First-principles data

We ran rev-vdW-DF2 on tetragonal HgO₆SeW (No. 113) and found that its V/N is 13.8 A^3/atom.

When orthorhombic HfO₆Si₂ (No. 21) is calculated with GGA-PBE, the V/N is 17.3 A^3/atom.

When Na4PNF2 (P3m1) (at 3 GPa) is calculated with GGA-PBE, the V/N is 15.4 A^3/atom.

We ran DFT-LDA on monoclinic HfO₄W (No. 14) (uniaxial strain ∥ [010]: -1%) and found that its V/N is 11.6 A^3/atom.

When trigonal AsIPdPt (No. 156) is calculated with GGA-PBE, the V/N is 21.8 A^3/atom.

When tetragonal As₂In₃P (No. 119) is calculated with r²SCAN, the V/N is 27.5 A^3/atom.

When monoclinic Pt₃Se₄Te₂ (No. 12) (pressurized to 1.5 GPa) is calculated with PET-MAD-S 1.6 (machine-learned potential), the V/N is 22.6 A^3/atom.

When carobbiite (potassium fluoride) is calculated with CHGNet 0.3.0 (machine-learned potential), the V/N is 20.5 A^3/atom. Measurements on KF (Fm-3m) find a volume of 19.11 Å³/atom (diffraction).

When CaCu5-type Co₅La (+1.2% (112̄0) biaxial strain) is calculated with GGA-PBEsol, the V/N is 13.9 A^3/atom. Experiment gives unstrained Co5La (P6/mmm) a volume of 14.96 Å³/atom (diffraction).

We ran rev-vdW-DF2 on tetragonal Fe₃SSe₂ (No. 129) and found that its V/N is 17.3 A^3/atom.

We ran Stillinger-Weber (force field) on trigonal Cd₃HgS₂Se₂ (No. 156) and found that its V/N is 26.3 A^3/atom.

When cubic GePtZr (No. 216) is calculated with PET-MAD-S 1.6 (machine-learned potential), the V/N is 19.6 A^3/atom. Experimentally, GePtZr (Pnma) has a volume of 16.91 Å³/atom (295 K, diffraction).